Computed values

1. V3PO7, thin film exposing the (11-20) face, ~8 Å thick, indexed on the ordered crystal's axes, outermost V replaced by Mn: r2SCAN calculated band gap 0.18 eV
2. MgS (magnesium sulfide) in P6_3mc, (10-10) face, 6.9 Å slab: HSE06@PBE calculated band gap 3.83 eV
3. intermetallic MgIn2 in C2/c, (001) face, 6.9 Å slab: HSE06 calculated band gap 0.00 eV
4. intermetallic Y3Sc2 in R-3m, (11-20) face, 6.8 Å slab: HSEsol calculated band gap 0.00 eV
5. K2PdS2 (potassium palladium sulfide) in Cmc2_1, (010) face, 5.7 Å slab: AM05 calculated band gap 0.92 eV
6. MgBe2N2 (magnesium beryllium nitride) in P-3m1, (10-11) face, 11.4 Å slab: r2SCAN calculated band gap 3.18 eV
7. ZrSSe in P2/m, nanosheet, 3 ML: HSE06+D3 calculated band gap 1.22 eV; vs measured: bulk ZrSSe (alloy, P-3m1): band gap = 1.32 eV (optical absorption)
8. Nb4WSi3 in I4/mcm, (101) surface, 11.2 Å film: optB88-vdW calculated band gap 0.00 eV
9. intermetallic BaPdAg2 in R-3m, (11-20) face, 4.6 Å slab: LDA calculated band gap 0.00 eV
10. Ti3Te2 (titanium telluride) in I4/mmm, nanosheet, layer count 1: vdW-DF-cx calculated band gap 0.00 eV
11. Sc4CS3 in I4/mmm, (100) face, 7.6 Å slab: r2SCAN calculated band gap 0.00 eV
12. BaCaSn, (001) film, about 10 Å thick, with Sr for the outermost Ba: HSE06 calculated band gap 0.62 eV
13. Zr4TiC5 (zirconium titanium carbide) in I4/mmm, (110) face, 6.9 Å slab: r2SCAN calculated band gap 0.00 eV
14. WSTe in Imm2, nanosheet, layer count 1: GW (G0W0 from r2SCAN) calculated band gap 2.06 eV
15. SnGe3Se3S in Amm2: HSE06 calculated band gap 0.69 eV
16. monoclinic ScOF in P2_1/c, (010) face, 10.2 Å slab: PBEsol calculated band gap 2.68 eV
17. RhCoP (rhodium cobalt phosphide) in P4/nmm, (100) face, 8.7 Å slab: PBEsol calculated band gap 0.00 eV
18. Pb5SSe2Te2 in Imm2: HSE06 calculated band gap 0.79 eV
19. In5Te2SeS2 in R-3m: HSE03 calculated band gap 0.00 eV
20. Zr2N2S in P-3m1, (11-20) face, 7.2 Å slab: TPSS calculated band gap 1.03 eV; vs measured: Zr2N2S (P63/mmc): optical gap = 2.9 eV (film, nanostructure, 99 nm, ellipsometry)
21. intermetallic La2Pd2Au3 in C2/m, (001) face, 13.4 Å slab: SOGGA calculated band gap 0.00 eV
22. WSSe in Pm: HSE06+D3(BJ) calculated band gap 1.45 eV; vs measured: WSSe (P3m1): optical gap = 1.89 eV (film, 1 layer, 4 K, reflectance contrast and photoluminescence)
23. AgAu2VSe4 in P-42m: TPSSh calculated band gap 0.96 eV
24. intermetallic TiNb3Ga2 in Cmmm, (010) face, 13.0 Å slab: HSE06 calculated band gap 0.00 eV
25. AsS2 in C2: r2SCAN+D3(BJ)-ATM calculated band gap 1.92 eV
26. intermetallic Ti3RuPd4 in P4/mmm, (110) face, 6.7 Å slab: BEEF-vdW calculated band gap 0.00 eV
27. FeRuZn6 in Cmcm: HSE06 (remark: not the ground state) calculated band gap 0.00 eV
28. intermetallic Sc3Pt4In in R-3m, (10-10) face, 4.0 Å slab: HSE06 calculated band gap 0.00 eV
29. TiIrPdCu in F-43m, (110) surface, 8.5 Å film: HSE12s calculated band gap 0.00 eV
30. SmScSi (samarium scandium silicide) in I4/mmm, (001) face, 7.8 Å slab: HSE12s calculated band gap 0.00 eV
31. TlGaO2 (thallium gallium oxide) in Ima2, (010) face, 8.0 Å slab: r2SCAN calculated band gap 2.34 eV
32. MoMnAs (molybdenum manganese arsenide) in F-43m: HSEsol calculated band gap 0.00 eV